Benchmark for RbLi7Ge8 (P63mc)

### Volume
| source | value | notes |
|---|---|---|
| r2SCAN meta-GGA | 20.95 Å³/atom | calculated |
| expt. | 21.55 Å³/atom | diffraction |